DFT results

chalcopyrite AgAlSe₂ | PBE | mean atomic volume 25.3 Å³ per atom; vs observed: volume 23.83 Å³/atom (diffraction)
SbSBr [Pnma] | r²SCAN+rVV10 | mean atomic volume 26.8 Å³ per atom; vs observed: volume 26.75 Å³/atom (diffraction)
RbFe₂SeS₂ [Cmcm] | r2SCAN | mean atomic volume 25.2 Å³ per atom
Cs2ZnCoO4 [Cmc21] | r2SCAN | mean atomic volume 19.3 Å³ per atom
BaZr(BO₃)₂ [R3̄] | r2SCAN | mean atomic volume 13.2 Å³ per atom; vs observed: BaZr(BO3)2 (R3c): volume 13.07 Å³/atom (diffraction)
SrTe₂ [I4/mcm] | r²SCAN+rVV10 | mean atomic volume 34.5 Å³ per atom
LiCuS [Pnma] | r²SCANh | mean atomic volume 13.6 Å³ per atom
NiPS [P2₁] | r2SCAN | mean atomic volume 15.6 Å³ per atom; vs observed: NiPS (P213): volume 14.16 Å³/atom (diffraction)
CuV₂O₆ [Cmmm] | r2SCAN | mean atomic volume 22.6 Å³ per atom
RuSb [Pnma] | r2SCAN | mean atomic volume 18.5 Å³ per atom; vs observed: volume 18.15 Å³/atom (diffraction)
Cs₃TaO₄ [I4̄2m] | r2SCAN | mean atomic volume 26.0 Å³ per atom
Mn₄CoIrGa₂ [Pmn2₁] | r2SCAN | mean atomic volume 13.6 Å³ per atom